Formula; Space group; Case; Theory; Remark; Result; measured
galena (PbS); -; [110], [001] shear strain component = +4.5%; rVV10; -; lowest optical-branch frequency at the BZ center (negative for an imaginary mode) 42.43 cm^-1; -
monoclinic NiWO4; -; +2% biaxial strain in (001), no Poisson relaxation; r2SCAN+rVV10; not the ground state; "maximum spin magnetic moment on a single atom 1.690 Bohr magnetons; total energy per atom referenced to zero strain 9.981 meV per atom; avg. in-plane stress (+ = tension) 7.237 GPa"; unstrained NiWO4 (P2/c): ordered moment = 2.25 μB (single crystal, for Ni, single-crystal neutron diffraction)
antipolar orthorhombic HfO2; -; -; MACE-MPA-0 (machine-learned potential); -; formation energy per atom -3.7 eV atom⁻¹; HfO2 (P21/c): formation enthalpy = -1145 kJ/mol (298 K, Barin thermochemical tables)
SrZrCu2Zn2; P-3m1; -; LDA; -; formation energy per atom -0.2 eV atom⁻¹; -
RbKInF5; Pmmm; -; r²SCAN; -; electron effective mass m* 0.63 m_e; -
Li3NbO4; I4/mmm; pressurized to 4.5 GPa; HSE06; -; computed E_g 2.6 eV; -
Rb2PdF3Br; Amm2; -; PBEsol; -; formation energy per atom -1.9 eV atom⁻¹; -
InAlPAs; Pmm2; -; r2SCANh; -; computed direct band gap 2.054 eV; -